Computed values

## CaCu₂ (Imma), cell parameters taken from CaAu₂
GGA-PBEsol results
mean nearest-neighbour distance: 2.739 Å
mean distance between the copper site and the 10 closest atoms: 3.027 Å

## YOs₂GeAs (I4mm)
GGA-PBEsol results
E_form: -0.43 eV atom⁻¹

## Al₅P₃As₂ (Imm2)
PET-MAD-S 1.6+D3(BJ) (machine-learned potential) results
elastic-constant Debye temperature TD: 465.3 K

## AgCuC₂ (C2/m), cell parameters taken from AgCuO₂
LDA results
near-Fermi-level density of states (DOS, window half-width ≈ 0.2 eV): 0.260 states/eV per atom
avg. Fermi velocity vF: 3.829 10⁵ m/s

## CaSn₂ (P3̄m1), under uniaxial strain of +4.5% in the [112̄0] direction, other dimensions fixed
r²SCAN results
mean nearest-neighbour distance: 3.018 Å
shortest Ca nearest-neighbour distance: 3.251 Å
first-shell Ca bond distance (max.): 3.333 Å

## V₄Mo₃ (R3̄m)
TM results
near-Fermi-level density of states (DOS, window half-width ≈ 0.2 eV): 0.906 states/eV per atom

## MgCd₂ZnO₄ (P3m1)
GGA-PBEsol results
remark: doubtful
c-axis phonon thermal conductivity κph at T = 300 K: 4.168 W/m·K

## KGaSnSeS3 (P1), on the lattice of KGaGeSeS3
HSEsol results
calculated minimum direct band gap: 3.042 eV

## anti-NiAs-type niobium mononitride
r²SCAN results
near-Fermi-level density of states (DOS, window half-width ≈ 0.2 eV): 0.180 states/eV per atom
avg. Fermi velocity vF: 4.567 10⁵ m/s
Voigt–Reuss–Hill shear modulus: 214.3 GPa
Young's modulus E in the Hill approximation: 529.8 GPa
elastic stiffness coefficient c11: 621.6 GPa
elastic stiffness coefficient c12: 222.2 GPa
measured: NbN (hexagonal epsilon-NbN, P63/mmc): shear modulus 200.5 GPa (ceramic, 300 K, ultrasonic interferometry); NbN (hexagonal): Young's modulus 480 GPa

## Zn₂Ga₃AlO₈ (R3̄m), biaxially strained by -1.5% in the (0001) plane
r²SCAN results
a: 5.774 Å
cell length c: 14.38 Å
mass per unit volume: 5.937 g/cm^3
mean nearest-neighbour distance: 1.936 Å
shortest Zn nearest-neighbour distance: 1.947 Å
first-shell Zn bond distance (max.): 1.954 Å

## LiCa₂BiO (P4/mmm)
GGA-PBEsol results
remark: doubtful: the gap is so narrow that the bands may be inverted
me*: 0.08 m_0

## Sc₈Zr₂LiZn (I4/mmm)
MACE-MPA-0 (machine-learned potential) results
frequency of the lowest Γ-point optical mode (negative values denote imaginary frequencies): 76.16 cm⁻¹